Simulation summary

* Cs2ZnSn3Se8 [P212121]: rVV10 mean atomic volume 33 Å^3/atom [experiment: volume = 32.44 Å³/atom (293 K, diffraction)]